First-principles data

HSEsol predicts that LuPrSe3 (Cmcm) (remark: 4f levels left out) has a computed bandgap of 0.98 eV. Experimentally, it has a band gap of 1.56 eV (powder, diffuse reflectance).